Simulation summary

With GW (G0W0@r2SCAN), we obtain for NaLiGeTeO6 (R3) a calculated lowest direct bandgap of 6.479 eV.
With rev-vdW-DF2, we obtain for Hf4ZrS6Se4 (P3m1) (at 0.5 GPa) a calculated lowest direct bandgap of 1.185 eV.
With DSH, we obtain for PbBa₂O₂S₂ (P2₁/m, monoclinic) a calculated lowest direct bandgap of 2.917 eV.
Calculations on B5PAs3Sb (R3m) with vdW-DF3-opt1 yield a calculated lowest direct bandgap of 1.559 eV.
With LAK, we obtain for Sr₂Cs₂PAs (P4mm, tetragonal) a calculated lowest direct bandgap of 1.772 eV.
Calculations on β-Ga2Se3 (Cc) (-0.5% uniaxial strain along [010]) with M05-2X yield a calculated lowest direct bandgap of 4.690 eV. As measured, unstrained Ga2Se3 (Cc) has a band gap of 2.28 eV (optical absorption edge).
Calculations on Cd₆S₃SeTe₂ (Cm, monoclinic) with HSE06 hybrid DFT yield a calculated lowest direct bandgap of 1.189 eV.
With PBE0, we obtain for Zr₃GeO₈ (I4̄2m, tetragonal) (under uniaxial strain of +1.6% in the [001] direction) a calculated lowest direct bandgap of 6.769 eV.